Ga1 In1 S3 (space group P6<sub>1</sub>); PET-OMAD-S (machine-learned potential); average volume per atom 23.3 Å^3/atom
BaMn2N3 (space group Cmcm); PBEsol; average volume per atom 14.6 Å^3/atom
Co1 Fe6 W1 (space group Fmmm); PET-OMat-S (machine-learned potential); average volume per atom 11.5 Å^3/atom
La1 O6 Sc1 W1 (space group P312); PBEsol; average volume per atom 13.7 Å^3/atom
Br6 Ge1 Mn2 (space group P-31c); r2SCAN+rVV10; average volume per atom 27.4 Å^3/atom
Cl1 Cu4 I3 (space group P-43m), under biaxial strain of -1% in the (001) plane; GFN1-xTB (tight binding); average volume per atom 27.2 Å^3/atom
In1 Ni1 (space group Cmmm), under an applied pressure of 9 GPa; MACE-MPA-0 (machine-learned potential); average volume per atom 14.7 Å^3/atom
plutonium(III) oxysulfide (space group P-3m1), uniaxial strain ε = +1.6% along [0001]; optPBE-vdW; average volume per atom 17.6 Å^3/atom [experimental value: unstrained Pu2O2S (P-3m1): volume = 18.13 Å³/atom (diffraction)]